We ran r²SCAN+D3(BJ) on C10H6Cl2N2S2 (#2) (under 3 GPa) (remark: without LO-TO splitting) and found that its ω_max(Γ) is 3260 cm-1.
When K2ZrI4Br2 (#87) is calculated with DFT-PBEsol (remark: without LO-TO splitting), the ω_max(Γ) is 232 cm-1.
When C6Al2Cl10N2S4 (#2) (under 1.5 GPa) is calculated with rVV10 (remark: without LO-TO splitting), the ω_max(Γ) is 1502 cm-1.
We ran EAM (force field) on Mo3Pt5 (#25) (remark: without LO-TO splitting) and found that its ω_max(Γ) is 210 cm-1.
When C2Cl16Si6 (#2) (under 3 GPa) is calculated with r²SCAN+D3(BJ) (remark: without LO-TO splitting), the ω_max(Γ) is 905 cm-1.
We ran SevenNet-l3i5 (machine-learned potential) on AuIn3P2Te2 (#115) (remark: without LO-TO splitting) and found that its ω_max(Γ) is 309 cm-1.
When Sc2FeIr (#123) is calculated with MACE-MPA-0 (machine-learned potential) (remark: without LO-TO splitting), the ω_max(Γ) is 197 cm-1.
We ran MACE-MPA-0 (machine-learned potential) on Pd5Bi (#67) (remark: without LO-TO splitting) and found that its ω_max(Γ) is 183 cm-1.
We ran PET-OMat-S (machine-learned potential) on Y2LuZn6Al6 (#69) (remark: without LO-TO splitting) and found that its ω_max(Γ) is 306 cm-1.
We ran PET-MAD-S 1.6 (machine-learned potential) on CsICl6 (#148) (remark: without LO-TO splitting) and found that its ω_max(Γ) is 275 cm-1.
When BaCu2S2 (#139) is calculated with DFT-r2SCAN (remark: doubtful: the differences between the cells may be largely numerical noise or rounding; without LO-TO splitting), the ω_max(Γ) is 297 cm-1.
When ScInS2 (#160) is calculated with SevenNet-l3i5 (machine-learned potential) (remark: without LO-TO splitting), the ω_max(Γ) is 284 cm-1.
We ran vdW-DF2 on InGaCl6 (C2) (remark: without LO-TO splitting) and found that its ω_max(Γ) is 267 cm-1.
When Ti2HfMoC4 (#12) is calculated with DFT-PBEsol (remark: without LO-TO splitting), the ω_max(Γ) is 715 cm-1.
We ran MACE-MPA-0 (machine-learned potential) on Fe5Pt4Ni (Pmmm) (remark: without LO-TO splitting) and found that its ω_max(Γ) is 225 cm-1.
We ran PET-MAD-S 1.6 (machine-learned potential) on In3Ga3Sb2As4 (#156) (remark: without LO-TO splitting) and found that its ω_max(Γ) is 260 cm-1.
We ran DFT-PBEsol on ordered EuS0.5Te0.5 (#26) (remark: without LO-TO splitting) and found that its ω_max(Γ) is 243 cm-1.
When Cs2UO4 (I4/mmm) (+2.25% biaxial strain in the (001) plane, other dimensions held) is calculated with r²SCAN+D3(BJ) (remark: without LO-TO splitting), the ω_max(Γ) is 687 cm-1.
When AuGaClBr3 (P1) is calculated with DFT-r2SCAN (remark: without LO-TO splitting), the ω_max(Γ) is 392 cm-1.
We ran DFT-PBEsol on KH2PO3S (#8) (+3% biaxial (001) strain at constant perpendicular cell length) (remark: without LO-TO splitting) and found that its ω_max(Γ) is 2473 cm-1.
When CoPt2Ni3Si6 (#99) is calculated with MACE-MPA-0 (machine-learned potential) (remark: without LO-TO splitting), the ω_max(Γ) is 369 cm-1.
When TaCo6Ti5 (#65) is calculated with DFT-PBEsol (remark: without LO-TO splitting), the ω_max(Γ) is 308 cm-1.
We ran SevenNet-l3i5 (machine-learned potential) on Au2InGaSe2Te2 (#5) (remark: without LO-TO splitting) and found that its ω_max(Γ) is 194 cm-1.
We ran MACE-MPA-0 (machine-learned potential) on PdFe15 (#221) (remark: without LO-TO splitting) and found that its ω_max(Γ) is 256 cm-1.
When C10H18Br2N4S2Sn (#2) (under 1 GPa) is calculated with rVV10 (remark: without LO-TO splitting), the ω_max(Γ) is 3309 cm-1.
We ran PET-OMat-S+D3(BJ) (machine-learned potential) on TiPdPb (#216) (remark: without LO-TO splitting) and found that its ω_max(Γ) is 214 cm-1.
We ran PET-OMat-S (machine-learned potential) on WVPd4 (#123) (remark: without LO-TO splitting) and found that its ω_max(Γ) is 256 cm-1.
When Hg5ZnS2Te4 (#156) is calculated with SOGGA (remark: without LO-TO splitting), the ω_max(Γ) is 297 cm-1.
We ran MACE-MPA-0 (machine-learned potential) on Rh3ReAs4 (#6) (remark: without LO-TO splitting) and found that its ω_max(Γ) is 235 cm-1.
When C4H14Cl2CoN2O6 (#14) is calculated with PET-OMat-S (machine-learned potential) (remark: without LO-TO splitting), the ω_max(Γ) is 3548 cm-1.
We ran PET-OMAD-S (machine-learned potential) on Pt7Pb (#225) (remark: without LO-TO splitting) and found that its ω_max(Γ) is 179 cm-1.
When BNH2 (#96) (under 2 GPa) is calculated with HSE06+D3(BJ) (remark: without LO-TO splitting), the ω_max(Γ) is 3648 cm-1. Experiment gives BNH2 (P43212) at ambient pressure a highest zone-centre phonon of 3442 cm⁻¹ (105 K, ATR infrared spectroscopy).